Calculated properties

Formula  Space group  System  experimental value  Method  Remark  Net moment [μB/atom]
O6 Pb1 Ru1 Sr2  P4/mmm, #123  -  -  GGA-PBEsol  doubtful  0.25
Co5 Ge2 Pb2 Pd3  Pmm2, #25  4.5 GPa  -  GGA-PBE  -  0.21
Cu1 F4 Na2  P21/c, #14  uniaxially strained by +2% along [010]  -  GGA-PBE  -  0.14
Al3 Co2 Mn3  P-6m2, #187  in the Mn3Ir2Al3 lattice  -  GGA-PBE  -  1.49
B20 MnSi  P213  -  saturation moment per atom 0.2 μB (B20, spontaneous moment per Mn; helimagnetic in zero field)  GGA-PBEsol  -  0.45
Al1 Bi2 Fe1 O6  R3, #146  uniaxially strained by +2% along [0001]  -  GGA-PBE  -  0.50
Co2 Fe2 Ni3 Pd1  Pmm2, #25  -  -  GGA-PBEsol  -  1.38
B2 Fe1 Ni1  Amm2, #38  +0.75% [001]/[010] shear strain  -  WC  -  0.23
B4 Nb3 Ni10 Sc3  Amm2, #38  -  -  GGA-PBE  -  0.00
chromium(III) fluoride (CrF3)  R-3c, #167  +1.2% (0001) biaxial strain  -  PBEsol+U  -  0.75
Al1 Mn1 Ni1 Sn1  F-43m, #216  -  -  GGA-PBE  -  0.90
Ge1 Mn1 Pt1  P-62m, #189  -  Ge1 Mn1 Pt1 (P-62c): saturation moment per atom 1.1 μB (powder, 1.8 K, SQUID magnetometry)  GGA-PBE  -  1.11
Cr1 K2 O6 Pd3  R-3m, #166  -  -  PBE+U  -  0.17
V3GeSe8  -  sheet  -  LDA  -  0.00
Bi2 Mn1 Te4  R-3m, #166  uniaxially strained by -1.5% along [11-20]  -  PBE+D3(BJ)  -  0.71
Hf1 O8 Ti1 V2  C222, #21  -  -  GGA-PBEsol  -  0.16